First-principles data

[LDA] trigonal intermetallic LaAu2CuGa2 in P-3m1, on the lattice of LaAu2AgGa2: DOS within ~0.2 eV of EF = 0.590 states/eV per atom
[HSE06] orthorhombic Ca2LaCuSe4 (calcium lanthanum copper selenide) in Cmmm: theoretical smallest valence-to-conduction band gap at the same k-point = 2.711 eV
[LDA] KRhF6 in R-3, +2% biaxial strain in the (10-10) plane: DOS within ~0.2 eV of EF = 0.807 states/eV per atom, spin polarisation of the electronic states near the Fermi level = -99.70 %, maximum site-projected spin moment = 1.164 μ_B
[PET-OMat-S (machine-learned potential)] rhombohedral Ga6Se3S2 in R-3m (remark: without LO-TO splitting): highest Γ-point phonon frequency = 196 cm^-1
[HSE06@PBE] InGa2TeSe2, sheet, +3% uniaxial strain in its plane, at right angles to a shortest lattice vector (remark: doubtful): CBM depth below vacuum = 3.9 eV
[PBEsol] trigonal Pr2O2S in P-3m1: enthalpy of formation = -3.1 eV atom⁻¹; vs observed: formation enthalpy = -1743 kJ/mol (powder, average of compiled experimental values)
[SCAN+rVV10] tetragonal Ba2NiP2 (barium nickel phosphide) in I4/mmm: net magnetic moment μ = 0.4 μB/atom
[MACE-MPA-0 (machine-learned potential)] tetragonal ZrTiSi (zirconium titanium silicide) in P4/nmm: mean atomic volume = 18 A^3/atom
[LAK] PdSBr in C2/m (remark: doubtful: it includes the strain energy of another functional's geometry): enthalpy of formation = -0.5 eV atom⁻¹
[r2SCAN] monoclinic BaSrIn4O8 (barium strontium indium oxide) in Pm, at 12 GPa: me* = 0.34 m_0
[HSEsol] orthorhombic intermetallic PuIn2 in Cmmm, +2.25% biaxial strain in the (100) plane (remark: not the ground state; doubtful: the result may have an error that comes from the set-up or the analysis): maximum site-projected spin moment = 5.032 μ_B
[PET-OMat-S (machine-learned potential)] MgCu4Sn-type MgYNi4, -2% uniaxial strain along [110]: mean atomic volume = 14 A^3/atom
[PET-OMat-S (machine-learned potential)] orthorhombic YScGaN3 (yttrium scandium gallium nitride) in Imm2: mean atomic volume = 12 A^3/atom
[r2SCAN] La6SbBi5 in C2/m, -0.75% uniaxial strain along [100]: first-shell Sb bond distance (max.) = 3.296 Å, average Poisson strain = 0.229 %
[r2SCAN] gamma-TaNO, +1.5% shear strain between [100] and [010] (remark: doubtful): me* = 1.19 m_0
[LDA] tetragonal LiFe2B2 (lithium iron boride) in I4/mmm: mean atomic volume = 9 A^3/atom
[rev-vdW-DF2] VMo3SSe7 in Pm: DOS within ~0.4 eV of EF = 0.333 states/eV per atom
[MACE-MPA-0 (machine-learned potential)] monoclinic Gd6As2P3Te in C2/m: lowest optical-branch frequency at the BZ center (negative for an imaginary mode) = 60.29 cm^-1
[r2SCAN] HfNb6C2N5 in Imm2, at 4 GPa: a-axis lattice constant = 3.139 Å, b-axis length = 4.405 Å, length of lattice vector c = 22.11 Å, density = 9.017 g/cc, mean nearest-neighbour (NN) spacing = 2.190 Å, smallest first-neighbour distance of carbon = 2.178 Å
[r2SCAN-L] tetragonal GaSe (gallium selenide) in I4/mmm: DOS within ~0.2 eV of EF = 0.120 states/eV per atom
[PBEsol] cubic Fe in Fm-3m, spins parallel: DOS within ~0.4 eV of EF = 1.650 states/eV per atom, maximum site-projected spin moment = 0.000 μ_B; vs observed: Fe (γ (fcc)): ordered moment = 0.7 μB (for Fe, precipitates in fcc copper, 1.5-4.6 K, neutron diffraction)
[PBEsol] SrMnZnSb in P4/nmm (remark: not the ground state): bulk modulus K = 47 GPa
[PET-OMat-S (machine-learned potential)] hexagonal intermetallic CaLa2Ag6 in P6/mmm, -2.4% uniaxial strain along [11-20]: E_strain = 1.965 meV per atom, applied uniaxial stress (σ > 0 for tension) = -0.999 GPa
[r2SCAN+D3(BJ)] trigonal Sn3Pt2S7Se3 in P3m1: enthalpy of formation = -0.5 eV atom⁻¹
[HSE06] trigonal Hf3ZrSb2As2 in P-3m1 (remark: doubtful: the average over energy may be far from the value at the Fermi level itself, and can even change the other way): DOS within ~0.4 eV of EF = 0.222 states/eV per atom
[PET-OMat-S (machine-learned potential)] rhombohedral intermetallic FeCoPt5 in R3m: lowest optical-branch frequency at the BZ center (negative for an imaginary mode) = 32.81 cm^-1
[HISS] rhombohedral intermetallic Zr3TaCr8 in R3m: DOS within ~0.4 eV of EF = 0.389 states/eV per atom
[r2SCAN] tetragonal ordered Hg0.25Zn0.75Se in I-42m: bulk modulus K = 62 GPa
[LDA (VWN)] trigonal VSn2Se6 (vanadium tin selenide) in P-31m (remark: not the ground state; doubtful): DOS within ~0.2 eV of EF = 0.500 states/eV per atom
[PBEsol] tetragonal FeSbO4 in I4_1md, on the lattice of FeBiO4: net magnetic moment μ = 0.5 μB/atom
[LDA] trigonal InGa7Se7S in P3m1, at 6 GPa: theoretical bandgap = 0.7 eV
[PBEsol] rhombohedral Ba3Sc4O9 (barium scandium oxide) in R3, on the lattice of Sr3Sc4O9: mean nearest-neighbour (NN) spacing = 2.155 Å, first-shell ⟨d⟩ at the Ba site = 2.753 Å